Calculated properties

## CaCdBiF [P4/nmm]
PET-MAD-S 1.6 (machine-learned potential) results
remark: without LO-TO splitting
ω_max(Γ): 222 cm-1

## ordered CdSe₀.₅Te₀.₅ [P3m1], biaxially strained by +1.5% in the (0001) plane
bond-order (force field) results
strain energy per atom: 3.665 meV/atom
average in-plane stress (tensile positive): 1.230 GPa

## TbFe₅Al₇ [Imm2]
DFT-PBE results
atomic volume: 14.5 A^3/atom

## Ga₇P₄Sb₃ [Cm], biaxially strained by -1.5% in the (001) plane
DFT-PBE results
atomic volume: 23.9 A^3/atom

## InVSe₄ [P2₁/c], FM
DFT (LDA) results
total magnetic moment per atom: 0.20 μ_B/atom

## GaAsP₂Se₆ [R3]
DFT (LDA) results
harmonic mean of the directional hole effective masses: 0.410 m_e

## chalcopyrite beryllium silicon nitride, P = 2.5 GPa
DFT (LDA) results
atomic volume: 8.1 A^3/atom
experimental value: BeSiN2 (Pna21) at ambient pressure: volume 8.36 Å³/atom (diffraction)

## Ga₄PN₃ [P-43m]
HSEsol results
calculated E_g^dir: 0.646 eV

## BiRuAl₂O₆ [R3]
SevenNet-0 (machine-learned potential) results
Hill-averaged shear modulus G_H: 60.05 GPa
aggregate Young's modulus Y (VRH): 158.1 GPa
elastic constant C11: 253.1 GPa
elastic constant C12: 131.2 GPa
elastic constant C13: 87.29 GPa
elastic constant C33: 195.9 GPa

## CdHgSTe [P4/mmm]
RPBE results
calculated band gap E_g: 0.00 eV

## RhCu [P6₃/mmc]
PET-OMat-S (machine-learned potential) results
formation energy from the elements: 0.08 eV per atom

## LuHg [Pm-3m], keeping the LuAu lattice
DFT-PBE results
B_0: 111 GPa